| formula | symmetry | system | observed | functional | remark | result |
|---|---|---|---|---|---|---|
| Ti₂AgCu₃Al₂ | Pm | - | - | PET-OMat-S (machine-learned potential) | - | lowest optical phonon frequency at Γ (imaginary shown as negative) 73.41 cm^-1 |
| CsCl-type RuAl | - | - | bulk modulus 208 GPa (polycrystal, experimental column of Table 8) | DFT (PBE) | - | bulk modulus B_0 203 GPa |
| ordered Hg₀.₅Zn₀.₅S | P3m1 | ε_biax = +0.5% in the (101̄0) plane | - | Stillinger-Weber (force field) | - | strain energy E_s 0.435 meV/atom; average in-plane stress (tensile positive) 0.629 GPa |
| ZrSnC₂ | P4̄m2 | - | - | MACE-MPA-0 (machine-learned potential) | - | lowest optical phonon frequency at Γ (imaginary shown as negative) 94.15 cm^-1 |
| MnZn | Pm3̄m | - | Mn0.50Zn0.50 (alloy, β1, CsCl type, Pm-3m): ordered moment 3.4 μB (for Mn, canted, total Mn moment, neutron diffraction) | DFT (PBEsol) | - | DOS within ~0.2 eV of E_F 0.517 states/eV per atom; average band velocity magnitude at E_F 3.066 10⁵ m/s; max. atomic spin moment m_s 2.766 μB |
| smithsonite (ZnCO₃) | R3̄c | - | volume 9.39 Å³/atom (diffraction) | DFT (PBEsol) | - | atomic volume 9 Å3/atom |
| KLaTiO₄ | I4mm | - | KLaTiO4 (P4/nmm): band gap 4.09 eV (powder) | GW (G₀W₀@PBEsol) | - | calculated minimum vertical band gap 3.989 eV |
| alpha-Si₃N₄ | - | - | formation enthalpy -828.9 kJ/mol (α) | PET-OMAD-S (machine-learned potential) | - | ΔH_f -1.3 eV/atom |
| LaAu | Cmcm | ε_biax = -1% in the (001) plane | - | PET-OMat-S (machine-learned potential) | - | lowest optical phonon frequency at Γ (imaginary shown as negative) 56.45 cm^-1 |
| cubic ZnSe | - | - | hole mass 0.6 m_e (zincblende) | WC | - | direction-averaged hole mass m_h (harmonic mean) 0.226 m0 |
| V₆O₁₃ | C2/m | ε_biax = -1.5% in the (001) plane | - | DFT-LDA | - | net magnetic moment μ 0.2 Bohr magnetons per atom |
| Sn2S3Te | - | sheet, on the lattice of W2S3Te | - | DFT (PBE) | doubtful: the cells may differ in a second way, such as a distortion that only some of them made, so their differences needn't come from the stated change | DOS within ~0.2 eV of E_F 0.358 states/eV per atom |
| PbGa₂Te₄ | I4̄m2 | - | - | SevenNet-0 (machine-learned potential) | - | ΔH_f -0.2 eV/atom |
| ordered Mg₀.₅Zn₀.₅O | P4mm | -1.5% [001] uniaxial strain | - | rigid-ion Morse (force field) | - | strain energy E_s 1.736 meV/atom; longitudinal stress in uniaxial tension (+) or compression (−) -4.119 GPa |
| PbZrO₃ | I4/m | - | PbZrO3 (Pbam): volume 14.25 Å³/atom (300 K, diffraction) | DFT (PBE) | - | atomic volume 18 Å3/atom |
| Co₆TiSiGe₅ | P6mm | - | - | MACE-MPA-0 (machine-learned potential) | - | second-order elastic constant C44 79.67 GPa; VRH Poisson's ratio 0.293; aggregate compressional wave velocity V_P 6.316 km s⁻¹; isotropic aggregate V_S 3.414 km s⁻¹; Debye characteristic temperature from elastic data 483.3 K |
| ordered FeSe₀.₅Te₀.₅ | P4mm | ε_biax = -3.6% in the (001) plane | - | DFT-LDA | - | DOS within ~0.2 eV of E_F 0.824 states/eV per atom; average band velocity magnitude at E_F 2.488 10⁵ m/s; electron spin polarization in an energy window around E_F -14.91 %; max. atomic spin moment m_s 1.734 μB; strain energy E_s 28.88 meV/atom; average in-plane stress (tensile positive) -7.364 GPa |
| KNa₂Co₂O₄ | Fdd2 | - | - | r2SCAN meta-GGA | - | max. atomic spin moment m_s 2.810 μB |
| zinc blende GaAs | F4̄3m | - | shear modulus 46.6 GPa, Young's modulus 119 GPa (single crystal), C11 118.1 GPa (zincblende, single crystal, pure), C12 56.6 GPa (zincblende), C44 59.4 GPa (zincblende, single crystal, pure), Poisson's ratio 0.25 | PET-OMAD-S (machine-learned potential) | - | Hill shear modulus 37.47 GPa; Young's modulus (Voigt–Reuss–Hill average) 93.96 GPa; second-order elastic constant C11 96.98 GPa; second-order elastic constant C12 46.94 GPa; second-order elastic constant C44 49.12 GPa; VRH Poisson's ratio 0.254 |
| KH₃F₄ | R3̄c | +3% [11̄00] uniaxial strain | - | DFT (PBE) | - | calculated minimum vertical band gap 7.299 eV |
| NiPd3Ge4 | Pm | +1.2% biaxial strain in the (001) plane | - | DFT (PBE) | - | calculated bandgap 0.0 eV |
| ordered Ga₀.₈Al₀.₂P | R3m | ε_biax = -1.5% in the (0001) plane | - | DFT-LDA | - | out-of-plane strain normal to (0001) 0.757 % |
| Tl2Pb2CuO6 | I4/mmm | at 7.5 GPa | - | r2SCAN meta-GGA | - | DOS within ~0.4 eV of E_F 0.112 states/eV per atom |
| ordered SnS₁.₅Se₀.₅ | - | two-dimensional crystal | - | DFT (PBEsol) | - | lattice parameter a 3.686 Å; unit cell dimension b 6.376 Å; mean NN distance 2.592 Å; vertical height h between the lowest and highest atoms 3.095 Å |